Simulation summary

At the PBE level, Mg-site Ag in MgSbF5 (P2_1/c, No. 14) (1 out of 4) shows a cell length a of 5.683 Å, a length of lattice vector b of 10.25 Å, a c-axis length of 8.371 Å, a mean dopant–neighbour distance over the 6 closest atoms of 2.281 Å and an atomic volume change ΔΩ/Ω0 of 3.944 %.

At the PBEsol level, the (001) surface of bcc Fe (Im-3m) (10.1 Å film) shows a work function of 4.03 eV. Experimentally, it has a work function of 4.67 eV ((001) face).

According to PBEsol, a (0001)-oriented TiOF surface (R-3m, No. 166) (5.8 Å thin film) has a mean distance to the closest neighbouring atom of 2.083 Å, an extent of the slab's atomic coordinates along the surface normal of 4.551 Å and a smallest interatomic separation of 1.998 Å.

At the PET-OMat-S (machine-learned potential) level, a (11-20)-oriented AlB4As5 surface (R3m, No. 160) (5.3 Å thin film) shows a surface energy per unit area of 1.00 J/m^2.

At the LDA level, the (010) surface of CoCuGeSi (Pmn21) (5.6 Å film) shows a mean density of states in a window of roughly ±0.2 eV centred on EF of 0.732 states/eV per atom.

According to PBEsol, Ni-site Pt (site 1 of 2) in BaHfNi4Al6 (P6/mmm, No. 191) (1 out of 12) has a mean density of states in a window of roughly ±0.4 eV centred on EF of 0.581 states/eV per atom.

At the HSE06 level, a two-dimensional structure of PtS2 (P-3m1, No. 164) (3-layer) shows a calculated lowest direct band-gap energy E_dir of 1.732 eV.

At the r2SCAN+D3(BJ) level, rock-salt NaF shows a modulus of rigidity (Hill average) of 36.71 GPa, a VRH-averaged elastic modulus E of 90.65 GPa, an elastic modulus C11 of 129.4 GPa, an elastic modulus C12 of 20.67 GPa, an elastic modulus C44 of 28.09 GPa and a Poisson's ratio (Hill) of 0.234. When it is measured, the shear modulus is 31.4 GPa, the Young's modulus is 77 GPa (cubic, polycrystal, 293 K), the C11 is 97 GPa, the C12 is 24.2 GPa (cubic, single crystal, 298 K), the C44 is 28.2 GPa (single crystal) and the Poisson's ratio is 0.236 (isotropic average of measured elastic constants).

At the PBE level, ordered FeGe0.25Si0.75 (R3, No. 146) shows a cell length a of 6.362 Å, a c-axis length of 7.863 Å, a ρ_calc of 6.873 g cm⁻³, a mean distance to the closest neighbouring atom of 2.309 Å and a mean Ge–neighbor distance (13 nearest neighbors) of 2.606 Å.

At the r2SCAN level, Rb-site Cs in RbZn4As3 (P4/mmm, No. 123) (1 out of 4) shows an energy of substitution of -0.08 eV.

According to PBE, ordered Hf0.5Ti0.5Si (P2_1/m, No. 11) has an average volume per atom of 16.2 Å³ per atom.

At the LDA level, Ga3Al2AsSb4 (Imm2) (remark: doubtful: the gap is so narrow that the bands may be inverted) shows an average electron effective mass of 0.02 m_0.

At the PBEsol level, Al8C4SO3 (R3m) (remark: doubtful) shows a ρ_calc of 2.744 g cm⁻³, a c-axis length of 16.89 Å, a mean O–neighbor distance (4 nearest neighbors) of 2.136 Å and a mean S–neighbor distance (4 nearest neighbors) of 2.295 Å.

According to PBE, a (110)-oriented chalcopyrite ZnSnP2 surface (I-42d, No. 122) (4.0 Å thin film) has a surface energy per unit area of 0.60 J/m^2.

At the SCAN level, a two-dimensional structure of BiSbSe2Te (R3m, No. 160) (2-layer) shows an ionization energy of 5.47 eV.

At the PBEsol level, a neutral vacant C site (4-fold site) in NbSiC2 (P6_3mc, No. 186) (32-atom supercell) shows a mean density of states in a window of roughly ±0.4 eV centred on EF of 0.346 states/eV per atom.

At the MACE-MPA-0 (machine-learned potential) level, CoGe (Pm-3m, No. 221) shows an average volume per atom of 11.9 Å³ per atom.

According to r2SCAN, half-Heusler ScPtSb (F-43m) has an average electron effective mass of 1.12 m_0.

According to PBE+D3(BJ), BiAsF10 (P4/m, No. 83) has an average electron effective mass of 1.18 m_0.

At the SevenNet-0 (machine-learned potential) level, a neutral Sn antisite on the Ge site in ordered Sn0.5Ge0.5S2 (P3m1, No. 156) (24-atom cell, chemical potentials of the pure elements) (remark: doubtful: it includes the strain energy of another functional's geometry) shows a defect formation energy of -0.37 eV.

According to PBE, a neutral vacant C site (site 5 of 6) in GeSi6C6Sn (Cm, No. 8) (42-atom cell, chemical potentials of the pure elements) has a defect formation energy of 3.11 eV.

According to PET-MAD-S 1.6 (machine-learned potential), CsRbSBr3I3 (R3m) has an elastic modulus C44 of 4.70 GPa, a Γ-point frequency of the computational cell's topmost phonon branch of 278.1 1/cm, a ΔE_mix vs. R3m Cs2SBr3I3 and R3m Rb2SBr3I3 of 0.787 meV/atom, a Poisson's ratio (Hill) of 0.276, a polycrystalline longitudinal sound velocity of 2.083 km/s and a vt (polycrystal) of 1.159 km/s.

At the PET-OMAD-S (machine-learned potential) level, RhCuAl4 (I422, No. 97) shows an average volume per atom of 14.9 Å³ per atom.

At the GFN1-xTB (tight binding) level, Ge7C (P3m1, No. 156) shows a mean density of states in a window of roughly ±0.4 eV centred on EF of 0.164 states/eV per atom.